Pd8CoCuIn6 (I4/mmm, No. 139) | SevenNet-l3i5 (machine-learned potential) | elastic constant C11: 170.7 GPa | elastic constant C12: 88.41 GPa | elastic constant C13: 127.0 GPa | elastic constant C33: 147.4 GPa | elastic constant C44: 34.01 GPa
FeRu2Rh (I-4m2, No. 119) | PBEsol (remark: not the ground state; without LO-TO splitting) | highest Γ-point phonon frequency: 234 1/cm
AuCuFe2O4 (P-6m2), -2.4% biaxial strain in the (0001) plane | PBEsol+DMFT | maximum long-time d-shell magnetic moment in the paramagnetic phase: 4.722 μB | largest instantaneous d-shell moment m_inst: 4.748 μB
S (C2/c, No. 15) | r2SCAN+D3(BJ) | volume per atom: 25 Å³ per atom; vs lab value: S (Fddd): volume = 26.15 Å³/atom (293 K, diffraction)
Hf3ZrO8 (P-4m2, No. 115), -1% equibiaxial strain in (001) | PBEsol | volume per atom: 11 Å³ per atom
TaCoAgAl (F-43m, No. 216), fixed TaRuAgAl cell | PBEsol | magnetic moment: 0.0 Bohr magnetons per atom
PtSe (R-3m, No. 166) | rVV10 | volume per atom: 21 Å³ per atom
CrPt5 (Pm, No. 6) | HSE06 (remark: doubtful: this method may have relaxed the cell to another structure than the given one) | volume per atom: 15 Å³ per atom
Ga7N2As3Sb2 (R3m, No. 160) | r2SCAN+rVV10 | volume per atom: 21 Å³ per atom
rhombohedral Lu6MoO12 (R-3, No. 148) | HSE06 | computed Eg: 3.4 eV
Nb6Pd3Au (Amm2) | PET-OMat-S (machine-learned potential) | ΔHf: -0.2 eV per atom
MnCoPd2Ni2 (P2/m, No. 10), uniaxially strained by -0.75% along [010] | HSE06 | magnetic moment: 1.5 Bohr magnetons per atom
C8H26Al2N4 (P-1, No. 2), at p = 4.5 GPa | revM06 | computed Eg: 7.0 eV
AuIn2 (Fm-3m, No. 225), uniaxially strained by +1.5% along [111] | r2SCAN+SOC | volume per atom: 24 Å³ per atom; vs lab value: unstrained AuIn2 (Fm-3m): volume = 22.91 Å³/atom (diffraction)
Cu2ZnCl4 (I-42m, No. 121) | HSE06+BSE | lowest direct exciton binding energy: 0.487 eV | energy of the first bright exciton: 2.649 eV | BSE refractive index at 589 nm: 1.953
Pb3MoO6 (C2/m) | MS2 | energy at which optical absorption first reaches 10 per micrometre: 1.979 eV | reflectivity R(λ = 589 nm): 34.72 % | n(589 nm): 3.743 | k at 589 nm: 0.663 | n(193 nm): 2.001 | k at 193 nm: 1.390
LuGaO3 (Pm-3m) | DD-RSH-CAM | computed smallest valence-to-conduction band gap at the same k-point: 6.416 eV
Sr3Ga2As4 (C2/c, No. 15), -1.6% equibiaxial strain in (100) | r²SCAN | volume per atom: 27 Å³ per atom
MoTaS4 (Pmmn, No. 59) | r2SCAN+SOC | computed Eg: 0.0 eV
RuPtNi4Si6 (Pmm2, No. 25) | PBEsol | ΔHf: -0.6 eV per atom
Rb2SiH6 (Fm-3m, No. 225) | HSE06 | electron effective mass: 0.44 m_e
ScInS2 (P6_3/mmc, No. 194) | r2SCAN+rVV10+SOC | ΔHf: -1.6 eV per atom
Ta3MoC4 (I4/mmm) | PET-OMAD-S (machine-learned potential) | Voigt–Reuss–Hill shear modulus: 153.4 GPa | VRH Young's modulus: 395.4 GPa | elastic constant C11: 642.9 GPa | elastic constant C12: 151.5 GPa | elastic constant C13: 140.6 GPa | elastic constant C33: 657.6 GPa
GeBiTe3 (R-3, No. 148) | MACE-MPA-0+D3(BJ) (machine-learned potential) | volume per atom: 32 Å³ per atom